DFT results

We ran DFT (PBE) on Rb2Pd3Te4 (space group Fddd) (remark: doubtful: it includes the strain energy of another functional's geometry) and found that its heat of formation is -0.59 eV atom⁻¹.

We ran PET-OMat-S (machine-learned potential) on Co2Si (space group P6_3/mmc) and found that its atomic volume is 10.7 Å^3/atom. In the lab, Co2Si (Pnma) shows a volume of 10.89 Å³/atom (diffraction).

We ran MACE-MPA-0 (machine-learned potential) on FeCr2O4 (space group Fd-3m) (ε_biax = +2% in the (001) plane) and found that its strain energy is 5.307 meV/atom and its average in-plane stress (tensile positive) is 3.915 GPa.

We ran SevenNet-0 (machine-learned potential) on Co5PdNi4 (space group P3m1) (-1.5% biaxial strain in the (0001) plane) and found that its strain energy is 6.391 meV/atom and its average in-plane stress (tensile positive) is -6.046 GPa.

We ran DFT (PBEsol) on ScZrGa2 (space group Pmmm) (ε_biax = +2% in the (001) plane) and found that its DOS within ~0.2 eV of E_F is 0.730 states/eV per atom, its Fermi-surface average of v_F is 3.515 10⁵ m/s, its strain energy is 5.128 meV/atom and its average in-plane stress (tensile positive) is 2.602 GPa.

When a 2D slab of Pb2SeTe is calculated with DFT-LDA, the E_vac − E_VBM is 4.51 eV.

When ZnHgSeTe (space group P3m1) (on the lattice of CdHgSeTe) is calculated with DFT (PBEsol) (remark: without LO-TO splitting), the top zone-centre optical mode is 173 1/cm.

We ran r2SCAN meta-GGA on Li5PS4Cl2 (space group Amm2) and found that its atomic volume is 18.4 Å^3/atom.

When SrCaRu2O6 (space group Imm2) is calculated with AM05, the DOS within ~0.2 eV of E_F is 0.742 states/eV per atom, the spin polarization near E_F is -5.28 % and the largest local magnetic moment (spin contribution) is 0.652 μ_B.

When CdAs (space group P6_3mc) is calculated with PET-MAD-S 1.6 (machine-learned potential), the atomic volume is 27.0 Å^3/atom.

When MgBi2TiO6 (space group R-3) ((0001)-plane biaxial strain: +3%, cell clamped out of plane) is calculated with vdW-DF, the strain energy is 18.31 meV/atom and the average in-plane stress (tensile positive) is 6.876 GPa.

We ran PET-OMat-S (machine-learned potential) on C11Si (space group Cm) and found that its atomic volume is 6.5 Å^3/atom.

When hcp Ag (space group P63/mmc) (+1.2% biaxial strain in the (10-10) plane) is calculated with SCC-DFTB (tight binding), the DOS within ~0.2 eV of E_F is 0.352 states/eV per atom, the Fermi-surface average of v_F is 11.25 10⁵ m/s, the strain energy is 1.957 meV/atom and the average in-plane stress (tensile positive) is 0.998 GPa.

When NbTa2C3 (space group P-3m1) is calculated with rev-vdW-DF2, the theoretical band gap is 0.00 eV.

We ran HSE06 hybrid DFT on tetragonal K2SnCl6 (space group P4/mnc) and found that its theoretical band gap is 3.99 eV.

When Sr2FeSnO6 (space group P4/mmm) is calculated with DFT (PBEsol), the heat of formation is -2.17 eV atom⁻¹.

When IrSe2 (space group P4_2/mnm) is calculated with DFT (PBE), the DOS within ~0.2 eV of E_F is 1.149 states/eV per atom, the direction-averaged ω_p is 4.075 eV, the ω_p (basal plane) is 4.330 eV, the c-axis Drude plasma frequency is 3.512 eV, the (ρλ)_avg over directions is 10.77 10⁻¹⁶ Ω m² and the (ρλ)_ab is 10.06 10⁻¹⁶ Ω m².

When cubic BaZrO3 (space group Pm-3m) (uniaxially strained by +0.5% along [111]) is calculated with PW91, the theoretical band gap is 3.13 eV. Experimentally, unstrained BaZrO3 (cubic perovskite, Pm-3m) has a band gap of 4.76 eV (UV-visible transmittance).

We ran DFT-LDA on GaAlO3 (space group R-3) (+2.4% uniaxial strain along [0001], other dimensions held) and found that its conduction-band effective mass is 0.30 mₑ.

When LiLa2FeO6 (space group R-3) (ε_biax = +1.2% in the (0001) plane) is calculated with HSE06 hybrid DFT, the net magnetization is 0.30 Bohr magnetons per atom.

We ran GFN1-xTB (tight binding) on Ti4CN3 (space group C2/m) (ε_biax = +2.25% in the (001) plane) and found that its strain energy is 12.28 meV/atom and its average in-plane stress (tensile positive) is 8.396 GPa.

We ran DFT (PBEsol) on Cd3Se2Te (space group Cmc21) (-3.6% uniaxial strain along [100]) and found that its length of lattice vector a is 12.71 Å, its b-axis lattice constant is 7.733 Å, its c-axis length is 7.240 Å, its mass per unit volume is 5.812 g/cm3, its average nearest-neighbour interatomic distance is 2.651 Å and its shortest Te–neighbor distance in the first coordination shell is 2.787 Å.

We ran SevenNet-0 (machine-learned potential) on high tridymite (SiO2) (under 4 GPa) and found that its atomic volume is 16.8 Å^3/atom. Experimentally, SiO2 (P63/mmc) at ambient pressure has a volume of 15.23 Å³/atom (diffraction).

When Sb4S3Te3 (space group Immm) is calculated with rSCAN, the theoretical band gap is 0.00 eV.